Calculated properties

DFT (r2SCAN) predicts that Al₄Hf₃Zr₃ (Cmmm) has an average volume per atom of 20.0 Å³/atom.
DFT (r2SCAN) predicts that rubidium tin iodide (Pnma) has an average volume per atom of 44.9 Å³/atom. When it is measured, the volume is 41.84 Å³/atom (diffraction).
DFT (r2SCAN) gives AuBi₂Na₆ (P6₃/mcm) an average volume per atom of 26.8 Å³/atom.
DFT (r2SCAN) gives Al₄CN₃OSc (R3m) an average volume per atom of 10.8 Å³/atom.
r2SCAN+rVV10 gives ZnZr (R-3m) an average volume per atom of 18.0 Å³/atom. In experiments on ZnZr (Pm-3m), the volume is 18.56 Å³/atom (diffraction).
DFT-PBE gives CrF₂O (P3₁12) an average volume per atom of 11.3 Å³/atom.
r2SCAN+rVV10 gives CrCsFeTe₃ (Cmcm) an average volume per atom of 31.3 Å³/atom.
r2SCAN+U gives CuNi₄O₈ (C2/m) an average volume per atom of 10.4 Å³/atom.
DFT-PBE gives Ni₃ScSi₂ (P6/mmm) an average volume per atom of 13.2 Å³/atom.
DFT (r2SCAN) predicts that NaLiCrAs (P4/nmm) has an average volume per atom of 16.7 Å³/atom.
DFT (r2SCAN) gives Al₇La₃SiSr (R3m) an average volume per atom of 22.2 Å³/atom.
DFT (r2SCAN) predicts that GdCu4In (F-43m) has an average volume per atom of 15.6 Å³/atom.